{"formula": "Co3Ni5Si3Ge", "sg": "Pm", "case": "+3.38% shear strain between [001] and [100]", "xc": "DFT-LDA", "calculated VBM–CBM gap [eV]": 0.00}
{"formula": "ZrGeSi4N8", "sg": "No. 6", "case": "+3% uniaxial strain along [001], other dimensions held", "xc": "GGA-PBE", "calculated VBM–CBM gap [eV]": 2.21}
{"formula": "NaBiTi2O6", "sg": "No. 146", "xc": "r²SCAN0", "calculated VBM–CBM gap [eV]": 5.08, "expt.": "Bi0.5Na0.5TiO3 (rhombohedral perovskite, R3c): band gap 3.07 eV (powder, UV-vis absorption)"}
{"formula": "BaMnSb2", "sg": "No. 139", "case": "+1.5% uniaxial strain along [110]", "xc": "GGA-PBEsol", "calculated VBM–CBM gap [eV]": 0.00}